compound	space group	system	lab value	method	remark	result
MoRuB	Pmma, orthorhombic	-	-	r2SCAN	-	formation energy -0.29 eV per atom
KGaGeAs$_{2}$	R3m, rhombohedral	(10-14) slab	-	r2SCAN+rVV10	-	surface energy 0.48 J/m²
RbB$_{2}$AsO$_{6}$	Pna2$_{1}$, orthorhombic	-	-	HSE06	-	calculated band gap 6.47 eV
Rh$_{2}$SiSe$_{3}$	Pm, monoclinic	-	-	r2SCAN+rVV10	-	volume 17.9 Å³ per atom
Ag$_{3}$CuO$_{6}$	P1, triclinic	-	-	r2SCAN+U	-	density 6.76 g/cm³; energy above competing phases 86 meV/atom
low-temperature phase MnBi	P6$_{3}$/mmc, hexagonal	(21-30) slab	-	r2SCAN	-	surface energy 0.71 J/m²
BaMgSn	P4/nmm, tetragonal	-	-	r2SCAN	-	calculated band gap 0.00 eV
Zr$_{3}$Pt$_{3}$Sb$_{4}$	I-43d, cubic	-	-	r2SCAN	without LO-TO splitting	highest zone-center phonon frequency 212 cm⁻¹
1T-GeI$_{2}$	-	-	GeI2 (P-6m2): volume = 32.94 Å³/atom (diffraction)	r2SCAN+rVV10	-	volume 35.5 Å³ per atom
Ta$_{2}$Tc$_{5}$Ge$_{2}$	P3m1, trigonal	-	-	r2SCAN	-	bulk modulus 264 GPa
TlYSe4	I4/mcm	-	-	r2SCAN+rVV10	-	volume 26.5 Å³ per atom
CuInS$_{2}$	Cmmm, orthorhombic	-	CuInS2 (chalcopyrite): band gap = 1.5 eV (direct, rounded value)	HSE06	-	calculated band gap 1.07 eV
Cs$_{2}$MgZn$_{2}$Te$_{4}$	Ibam, orthorhombic	-	-	r2SCAN	-	net magnetic moment 0.00 μB per atom
CsSi8H	P2/m	wavelength: 193	-	HSE06 with independent particles	-	absorption coefficient at 193 nm on HSE06's bands 168.56 per μm; electronic permittivity by independent particles on HSE06's bands 9.37
Ba$_{2}$Ca$_{2}$Zn$_{3}$As$_{3}$F$_{5}$	R-3m, rhombohedral	-	-	r2SCAN	-	bulk modulus 64 GPa
Cs2AgNbTe4	C2	-	-	r2SCAN+rVV10	-	density 5.06 g/cm³; energy above competing phases 6 meV/atom; cohesive energy 3.50 eV/atom
Si2AsP	R3m	-	-	r2SCAN+rVV10	-	density 3.11 g/cm³; energy above competing phases 20 meV/atom; cohesive energy 4.18 eV/atom
AuIn$_{5}$Te$_{8}$	P-42m, tetragonal	temperature: 600, bands: hse06, carriers: holes, doping: 19	-	strained cells' stresses (r2SCAN+rVV10)	-	longitudinal modulus, as AMSET was given it 52 GPa
La3Y9Sc7Ga12SbO48	R3	-	-	r2SCAN	-	volume 12.6 Å³ per atom
AgZn$_{2}$InSe$_{4}$	I-42m, tetragonal	-	-	r2SCAN	-	net magnetic moment 0.00 μB per atom
KNa5AlAs3	P-1	-	-	r2SCAN	-	volume 24.4 Å³ per atom
Ga$_{2}$AlO$_{4}$	R3m, rhombohedral	-	-	r2SCAN	-	net magnetic moment 0.00 μB per atom
Nb6SnAs	F4132	-	-	LDA	-	density 9.20 g/cm³; energy above competing phases 23 meV/atom; states at Fermi level 0.87 per eV per atom
PtGeO$_{4}$	Fdd2, orthorhombic	temperature: 300	-	HSE06	-	lattice thermal conductivity along c at 300 K by the Boltzmann equation in HSE06 53.66 W/(m K)
gamma′-GaSe	R-3m, rhombohedral	-	GaSe (P63/mmc): volume = 24.24 Å³/atom (diffraction)	HSE06	-	volume 27.9 Å³ per atom
AgSi$_{2}$P$_{3}$	Imm2, orthorhombic	temperature: 300	-	Boltzmann equation in PET-MAD, on a structure that the potential relaxed and DFT didn't	-	mean lattice thermal conductivity at 300 K by the Boltzmann equation in a learned potential 9.63 W/(m K); lattice thermal conductivity in its best direction at 300 K by the Boltzmann equation in a learned potential 10.18 W/(m K); lattice thermal conductivity in its worst direction at 300 K by the Boltzmann equation in a learned potential 9.24 W/(m K); ratio of the best direction's lattice thermal conductivity to the worst's at 300 K by the Boltzmann equation in a learned potential 1.10; mean lattice thermal conductivity with one isotope of each element at 300 K by the Boltzmann equation in a learned potential 9.71 W/(m K); mean width of the phonons, as a share of their frequency, at 300 K by the Boltzmann equation in a learned potential 1.39 %
CsAl(CN$_{2}$)$_{2}$	Fdd2, orthorhombic	-	-	r2SCAN	-	formation energy -0.62 eV per atom
InOBr	I4/m, tetragonal	-	-	r2SCAN+rVV10	-	volume 20.5 Å³ per atom
Sr$_{3}$BN$_{3}$	P4/mmm, tetragonal	temperature: 300	-	r2SCAN	-	lattice thermal conductivity along c at 300 K by the Boltzmann equation in r2SCAN 3.32 W/(m K)
SrTeO$_{3}$	C2/c, monoclinic	-	SrTeO3 (C2): volume = 17.89 Å³/atom (295 K, diffraction)	HSE06	-	volume 19.0 Å³ per atom
As$_{2}$Te$_{2}$Se	P2$_{1}$, monoclinic	-	-	r2SCAN+rVV10	-	shear modulus 13 GPa; Young's modulus 32 GPa
ZnN$_{2}$O$_{2}$F$_{4}$	C2/m, monoclinic	-	-	BSE on r2SCAN	-	linear dichroism of the N K edge 25.83 Mb; depth of the N K edge's first peak under the conduction band by the Bethe-Salpeter equation 6.2 eV